## BaNNi (Cmcm)
r2SCAN results
maximum magnetic moment on an individual atom: 0.49 μB
μ_0M_s: 0.00 T
absolute spin polarisation at the Fermi level: 0.0 %
lowest energy among non-FM spin configurations, referenced to FM: -27 meV per magnetic atom

## CuIn2O6Ti (P1)
r2SCAN+U results
remark: the magnetic order is undecided
maximum magnetic moment on an individual atom: 0.68 μB
μ_0M_s: 0.10 T
lowest energy among non-FM spin configurations, referenced to FM: 0.0 meV per magnetic atom

## CsF4Fe (P4/mmm)
r2SCANh results
maximum magnetic moment on an individual atom: 4.02 μB
μ_0M_s: 0.00 T
lowest energy among non-FM spin configurations, referenced to FM: -112 meV per magnetic atom

## Cl4KMo (R3)
r2SCAN results
maximum magnetic moment on an individual atom: 1.91 μB
μ_0M_s: 0.00 T
lowest energy among non-FM spin configurations, referenced to FM: -90 meV per magnetic atom

## NaMn2CoPH5 (I4mm)
r2SCAN+rVV10 results
maximum magnetic moment on an individual atom: 3.59 μB
μ_0M_s: 0.00 T
lowest energy among non-FM spin configurations, referenced to FM: -289 meV per magnetic atom

## L10 CrPd (P4/mmm)
r2SCAN results
maximum magnetic moment on an individual atom: 3.33 μB
μ_0M_s: 0.00 T
absolute spin polarisation at the Fermi level: 0.0 %
lowest energy among non-FM spin configurations, referenced to FM: -330 meV per magnetic atom

## CaF6Mn2 (C2/m)
r2SCAN results
maximum magnetic moment on an individual atom: 4.38 μB
μ_0M_s: 0.00 T
lowest energy among non-FM spin configurations, referenced to FM: -9 meV per magnetic atom

## GdNbO6Ti (P2_1/c)
r2SCAN+U results
maximum magnetic moment on an individual atom: 6.87 μB
μ_0M_s: 0.00 T
lowest energy among non-FM spin configurations, referenced to FM: -1 meV per magnetic atom

## CO2Tm2Yb (P-3m1)
r2SCAN results
remark: 4f moments left out; the magnetic order is undecided
maximum magnetic moment on an individual atom: 0.11 μB
μ_0M_s: 0.01 T
absolute spin polarisation at the Fermi level: 80 %
lowest energy among non-FM spin configurations, referenced to FM: 0.0 meV per magnetic atom

## PuSbTe (P4/nmm)
r2SCAN+rVV10 results
maximum magnetic moment on an individual atom: 4.97 μB
μ_0M_s: 0.00 T
absolute spin polarisation at the Fermi level: 0.0 %
lowest energy among non-FM spin configurations, referenced to FM: -17 meV per magnetic atom

## C6I2Ni (R-3m)
r2SCAN+rVV10 results
remark: the magnetic order is undecided
maximum magnetic moment on an individual atom: 1.45 μB
μ_0M_s: 0.15 T
absolute spin polarisation at the Fermi level: 85 %
lowest energy among non-FM spin configurations, referenced to FM: 0.0 meV per magnetic atom

## CrNiO5V (C2/c)
r2SCAN+U results
remark: the magnetic order is undecided
maximum magnetic moment on an individual atom: 2.39 μB
μ_0M_s: 0.00 T
lowest energy among non-FM spin configurations, referenced to FM: -19 meV per magnetic atom

## cubic spinel LiMn2O4
PBE results
maximum magnetic moment on an individual atom: 2.12 μB
μ_0M_s: 0.86 T
absolute spin polarisation at the Fermi level: 100 %
lowest energy among non-FM spin configurations, referenced to FM: 39 meV per magnetic atom

## CoFe2Ni (Fm-3m)
r2SCAN results
maximum magnetic moment on an individual atom: 3.12 μB
μ_0M_s: 2.23 T
absolute spin polarisation at the Fermi level: 79 %
lowest energy among non-FM spin configurations, referenced to FM: 166 meV per magnetic atom

## Cr3Cs2S4 (Fmm2)
PBE results
maximum magnetic moment on an individual atom: 2.86 μB
μ_0M_s: 0.00 T
lowest energy among non-FM spin configurations, referenced to FM: -294 meV per magnetic atom

## Hg3VO2F6 (R-3m)
r2SCAN+U+rVV10 results
remark: the magnetic order is undecided
maximum magnetic moment on an individual atom: 0.79 μB
μ_0M_s: 0.07 T
lowest energy among non-FM spin configurations, referenced to FM: 0.0 meV per magnetic atom

## Li2RaCoO4 (I-42m)
r2SCAN+U results
maximum magnetic moment on an individual atom: 3.01 μB
μ_0M_s: 0.53 T
lowest energy among non-FM spin configurations, referenced to FM: 10 meV per magnetic atom

## BeCo2SiU (P4/nmm)
r2SCAN results
remark: the magnetic order is undecided
maximum magnetic moment on an individual atom: 2.01 μB
μ_0M_s: 0.07 T
absolute spin polarisation at the Fermi level: 26 %

## FeWO4 (P-1)
r2SCAN+U results
maximum magnetic moment on an individual atom: 3.44 μB
μ_0M_s: 0.62 T
lowest energy among non-FM spin configurations, referenced to FM: 2 meV per magnetic atom
experimental value: FeWO4 (P2/c): ordered moment = 4.75 μB (for Fe, 30 K, neutron powder diffraction)

## AlBNiO4 (Pnma)
r2SCAN+U results
maximum magnetic moment on an individual atom: 1.71 μB
μ_0M_s: 0.00 T
lowest energy among non-FM spin configurations, referenced to FM: -4 meV per magnetic atom

## H6NiO6Sn (R3)
r2SCAN+U+rVV10 results
maximum magnetic moment on an individual atom: 1.72 μB
μ_0M_s: 0.00 T
lowest energy among non-FM spin configurations, referenced to FM: -1 meV per magnetic atom

## CrFe2O6 (I2_12_12_1)
PBE results
maximum magnetic moment on an individual atom: 2.83 μB
μ_0M_s: 0.00 T
lowest energy among non-FM spin configurations, referenced to FM: -465 meV per magnetic atom

## CoNi2Ta (Amm2)
r2SCAN results
maximum magnetic moment on an individual atom: 0.67 μB
μ_0M_s: 0.00 T
absolute spin polarisation at the Fermi level: 0.0 %
lowest energy among non-FM spin configurations, referenced to FM: -7 meV per magnetic atom

## heterosite FeO4P
r2SCAN+rVV10 results
maximum magnetic moment on an individual atom: 3.87 μB
μ_0M_s: 0.00 T
lowest energy among non-FM spin configurations, referenced to FM: -82 meV per magnetic atom
experimental value: ordered moment = 4.15 μB (for Fe, at 2 K, by neutron diffraction, on a powder)